DFT results

| compound | space group | system | functional | result | observed |
|---|---|---|---|---|---|
| zinc tungsten oxide | P2/c, no. 13 | (001) surface plane, 7.4 Å thick film | PBEsol | surface energy 1.17 J/m² | - |
| NaI | Fm-3m | - | PBE | volume 34.9 Å³ per atom | volume 33.90 Å³/atom (diffraction) |